First-principles data

We ran rMS-RPBEl on Ga2Sc3N5 in R3m and found that its volume is 14 Å³ per atom.

We ran MACE-MPA-0 (machine-learned potential) on HfZrZn2 in Fm-3m and found that its volume is 18 Å³ per atom.

We ran r²SCAN+D4 on tetragonal Na2Bi2O2SSe in P4mm, no. 99 (uniaxially strained by +0.75% along [001]) and found that its volume is 19 Å³ per atom.

When orthorhombic Nb3W2 in Fmmm, no. 69 is calculated with DFT-PBEsol, the volume is 17 Å³ per atom.

When orthorhombic Nb3Mo in Immm, no. 71 is calculated with SevenNet-0 (machine-learned potential), the volume is 18 Å³ per atom.

We ran HSE12 on rhombohedral Ni3Sn2Pb in R32, no. 155 and found that its volume is 17 Å³ per atom.

When monoclinic Ca3Ga2As4 in C2/c, no. 15 is calculated with DFT-PBEsol, the volume is 24 Å³ per atom.

We ran DFT-PBEsol on trigonal BaBeSbH in P3m1, no. 156 and found that its volume is 20 Å³ per atom.

We ran vdW-DF2 on Y2Ir2In in Immm and found that its volume is 23 Å³ per atom.

When trigonal V2Os in P-3m1, no. 164 is calculated with DFT-PBEsol, the volume is 13 Å³ per atom.

When In2Te5(I) in Cc is calculated with PET-OMat-S+D3(BJ) (machine-learned potential), the volume is 34 Å³ per atom. Experiment gives In2Te5 (C2/c) a volume of 35.19 Å³/atom (diffraction).

We ran HISS on cubic YAg5 in F-43m, no. 216 and found that its volume is 20 Å³ per atom.

When B2NP in P-4m2 is calculated with DFT-PBEsol, the volume is 9 Å³ per atom.

When zincite (zinc oxide) is calculated with AM05, the volume is 12 Å³ per atom. Experiment gives it a volume of 11.90 Å³/atom (298 K, diffraction).

When AgCu5 in Pmmm is calculated with DFT-PBEsol, the volume is 12 Å³ per atom.

When cubic HfRhBi in F-43m, no. 216 is calculated with DFT-PBEsol, the volume is 21 Å³ per atom.

We ran r²SCAN+SOC on tetragonal SrCaSb in I4/mmm, no. 139 and found that its volume is 35 Å³ per atom.

When PbBr3 in C2/m is calculated with rev-vdW-DF2, the volume is 35 Å³ per atom.

We ran DFT-PBEsol on ilmenite-type sodium manganese trichloride ((11-20) biaxial strain, ε = +3%) and found that its volume is 23 Å³ per atom. In experiments on unstrained NaMnCl3 (R-3), the volume is 23.36 Å³/atom (diffraction).

When monoclinic Sn5GeSi3C3 in Cm, no. 8 is calculated with DFT-HSE06, the volume is 20 Å³ per atom.

When orthorhombic LaCuZn2Al in Imm2, no. 44 is calculated with PET-OMat-S (machine-learned potential), the volume is 19 Å³ per atom.

We ran DFT (LDA) on thortveitite (Sc2Si2O7) in C2/m (-3% biaxial strain in the (100) plane) and found that its volume is 11 Å³ per atom. In experiments on unstrained Sc2Si2O7 (C2/m), the volume is 11.47 Å³/atom (diffraction).

We ran r²SCAN+rVV10 on ZrCoGe2Si2 in R3m and found that its volume is 16 Å³ per atom.

When orthorhombic FeMn3B2 in Fmm2, no. 42 ((001) biaxial strain, ε = +2%) is calculated with PET-OMat-S (machine-learned potential), the volume is 9 Å³ per atom.

We ran HISS+SOC on tetragonal Ag4TiTe4 in I-42m, no. 121 and found that its volume is 30 Å³ per atom.

When rhombohedral Sr3Sc4O9 in R-3m, no. 166 is calculated with TM, the volume is 14 Å³ per atom.

We ran BEEF-vdW on orthorhombic ZnBiI in Cmcm, no. 63 (uniaxially strained by +1.6% along [001]) and found that its volume is 41 Å³ per atom.

When NbCuCo4 in F-43m is calculated with SOGGA, the volume is 11 Å³ per atom.

When rhombohedral InGa4P2As3 in R3m, no. 160 is calculated with HSE12, the volume is 23 Å³ per atom.

When monoclinic BiSbTe3 in P2/m, no. 10 (under 0.5 GPa pressure) is calculated with r²SCAN+D3(BJ), the volume is 33 Å³ per atom.

We ran DFT (LDA) on SnGe in F-43m and found that its volume is 28 Å³ per atom.

We ran DFT-HSE06 on tetragonal TiCo2Al2 in I4/mmm, no. 139 (under 4 GPa pressure) (remark: doubtful: it relaxed to a cell whose proportions differ from the given one's by over 8%) and found that its volume is 14 Å³ per atom.